Computed values

crystal, symmetry, functional, remark, B0 [GPa], measured
TaNbRu5Co, Immm, MACE-MPA-0 (machine-learned potential), -, 259, -
Pb4C3Ge, Amm2, PET-OMAD-S (machine-learned potential), -, 68, -
ordered Se1.5S5.5As, No. 2, PET-OMat-S+D3(BJ) (machine-learned potential), -, 22, -
YScN2, I41/amd, GGA-PBEsol, -, 188, -
Cs4InVP4, No. 23, MACE-MPA-0 (machine-learned potential), -, 22, -
rock-salt vanadium nitride, -, PET-OMat-S (machine-learned potential), -, 283, "VN (Fm-3m): bulk modulus = 267.7 GPa (film, from elastic constants measured by line-focus acoustic microscopy)"
PbSrSn2O6, No. 225, MACE-MPA-0 (machine-learned potential), -, 133, -
fluorite titanium dioxide, No. 225, GGA-PBE, -, 249, "TiO2 (tetragonal): bulk modulus = 215 GPa (single crystal, adiabatic, ultrasonic)"
Mg2SnSe3, No. 164, SevenNet-0 (machine-learned potential), -, 56, -
NiSn3P4, No. 121, MACE-MPA-0 (machine-learned potential), -, 68, -
iron, No. 225, GGA-PBE, doubtful, 285, Fe (Im-3m): bulk modulus = 162 GPa (high-pressure X-ray diffraction)
Sc3AlN4, Pmmm, PET-OMat-S (machine-learned potential), -, 205, -